1. cadmium indate (P4̄2m): SevenNet-l3i5 (machine-learned potential) lowest optical phonon at the zone centre (negative if imaginary) 76.70 cm⁻¹
2. Cu3 Ga2 Zn1 (P4/mmm): PET-OMat-S (machine-learned potential) lowest optical phonon at the zone centre (negative if imaginary) 76.67 cm⁻¹
3. LaSeF (P-6m2): B3PW91 calculated band gap 2.61 eV [lab value: LaSeF (P4/nmm): band gap = 2.3 eV (powder, diffuse reflectance)]
4. C1 F2 N2 Sr2 (P3̄m1), -0.5% uniaxial strain parallel to [11̄00]: optB88-vdW lowest optical phonon at the zone centre (negative if imaginary) 67.63 cm⁻¹
5. Ba4 Ge1 P1 (P4/mmm): PET-MAD-S 1.6 (machine-learned potential) bulk modulus 29 GPa
6. Zr2Nb2CO3 (Cmmm): HSE calculated band gap 0.00 eV
7. Nb1 Pd5 Zn1 (P4/mmm): r²SCAN volume 15.6 Å³ per atom
8. Pd2Cd5Ag (Cmmm): r²SCAN+SOC formation energy -0.25 eV per atom